DFT results

crystal  space group  system  measured  functional  remark  result
Ag3Hg  Pm-3m  on the lattice of Ti3Hg  -  revPBE  -  DOS within ~0.2 eV of EF 0.249 states/eV per atom; ⟨vF⟩ 13.40 10⁵ m/s
Ni  -  -  shear modulus = 77 GPa, Young's modulus = 210 GPa (298 K), C11 = 247 GPa (fcc, 300 K)  r²SCAN  -  DOS within ~0.2 eV of EF 1.267 states/eV per atom; ⟨vF⟩ 3.455 10⁵ m/s; spin polarisation near the Fermi level -77.59 %; Voigt–Reuss–Hill shear modulus 104.7 GPa; aggregate Young's modulus Y (VRH) 270.3 GPa; elastic stiffness constant C11 303.7 GPa
PtPb  P63/mmc  -  -  GGA-PBE  -  DOS within ~0.2 eV of EF 0.527 states/eV per atom; isotropically averaged Drude plasma energy 6.395 eV; in-plane Drude plasma frequency 6.904 eV; Drude plasma frequency for light polarized along c 5.228 eV; orientationally averaged ρλ figure of merit 10.32 10⁻¹⁶ Ω m²; in-plane ρλ product 9.186 10⁻¹⁶ Ω m²
TaSi2C3  Imm2  +1% biaxial strain in the (001) plane  -  rev-vdW-DF2  -  DOS within ~0.2 eV of EF 0.225 states/eV per atom; strain-induced change in total energy 2.424 meV per atom; avg. in-plane stress (+ = tension) 3.425 GPa
Ag2In4Sn  I4mm  -  -  r²SCAN  -  DOS within ~0.2 eV of EF 0.410 states/eV per atom
Co2IrPd2Si5  P4mm  -  -  WC  -  DOS within ~0.2 eV of EF 0.559 states/eV per atom
Pb2ZrRuO6  P4mm  under 7.5 GPa pressure  -  DFT-LDA  -  DOS within ~0.2 eV of EF 0.452 states/eV per atom; highest spin magnetic moment among all atomic sites 0.000 Bohr magnetons
TiReFeCo  P4mm  -  -  GGA-PBEsol  -  DOS within ~0.2 eV of EF 1.256 states/eV per atom; ⟨vF⟩ 1.889 10⁵ m/s; spin polarisation near the Fermi level -26.36 %; highest spin magnetic moment among all atomic sites 1.620 Bohr magnetons
PtCoNiSi6  Imm2  -  -  DFT-LDA  -  DOS within ~0.2 eV of EF 0.154 states/eV per atom
WMo  Cmmm  (010) plane strained biaxially by +2%, remaining dimensions unchanged  -  GGA-PBE  -  DOS within ~0.2 eV of EF 0.556 states/eV per atom; ⟨vF⟩ 7.343 10⁵ m/s; strain-induced change in total energy 23.79 meV per atom; avg. in-plane stress (+ = tension) 11.65 GPa
BaMn2Bi2  I4/mmm  -  ordered moment = 3.83 μB (for Mn, at 4 K, by neutron diffraction, on a single crystal)  GGA-PBE  not the ground state  DOS within ~0.2 eV of EF 0.927 states/eV per atom; spin polarisation near the Fermi level -45.23 %; highest spin magnetic moment among all atomic sites 3.555 Bohr magnetons
ZrTi2N3  I4/mmm  [100] axis strained by -4.5%, remaining dimensions unchanged  -  GGA-PBE  -  DOS within ~0.2 eV of EF 0.360 states/eV per atom
CaMgCuO3  Imm2  at 12 GPa  -  RPBE+D3  -  DOS within ~0.2 eV of EF 0.115 states/eV per atom
CaF2-type NiSi2  -  (001) in-plane biaxial strain of -1%  -  PW91  -  DOS within ~0.2 eV of EF 0.292 states/eV per atom; ⟨vF⟩ 6.638 10⁵ m/s
SrAl4  I4/mmm  -  -  r²SCAN  -  DOS within ~0.2 eV of EF 0.228 states/eV per atom
Cu3Au-type TiZn3  -  -  -  r²SCAN  -  DOS within ~0.2 eV of EF 0.735 states/eV per atom; ⟨vF⟩ 3.781 10⁵ m/s
VRuSi  F-43m  -  -  GGA-PBE  -  DOS within ~0.2 eV of EF 1.554 states/eV per atom; ⟨vF⟩ 2.197 10⁵ m/s; Voigt–Reuss–Hill shear modulus 35.17 GPa; aggregate Young's modulus Y (VRH) 99.13 GPa; elastic stiffness constant C11 216.7 GPa; elastic stiffness constant C12 165.0 GPa
CoNi4Cu5  P-6m2  (0001) in-plane biaxial strain of -1.5%  -  AM05  -  DOS within ~0.2 eV of EF 0.918 states/eV per atom; spin polarisation near the Fermi level -24.08 %; highest spin magnetic moment among all atomic sites 1.505 Bohr magnetons
MgHgF3  Pm-3m  -  -  GGA-PBE  -  DOS within ~0.2 eV of EF 0.454 states/eV per atom
Li2PdIn  F-43m  -  -  GGA-PBEsol  -  DOS within ~0.2 eV of EF 0.367 states/eV per atom; ⟨vF⟩ 8.927 10⁵ m/s
TiMoSi  P-62m  lattice parameters set to TiCoSi values  -  r²SCAN  -  DOS within ~0.2 eV of EF 0.803 states/eV per atom
GdTaP2Cl2  R-3m  -  -  r²SCAN  doubtful  DOS within ~0.2 eV of EF 0.156 states/eV per atom; spin polarisation near the Fermi level 35.51 %
HfWTe8  P422  -  -  DFT-LDA  -  DOS within ~0.2 eV of EF 0.306 states/eV per atom
Nb6AlSb  Pm-3  uniaxially strained by +1% along [111]  -  SCAN  -  DOS within ~0.2 eV of EF 1.310 states/eV per atom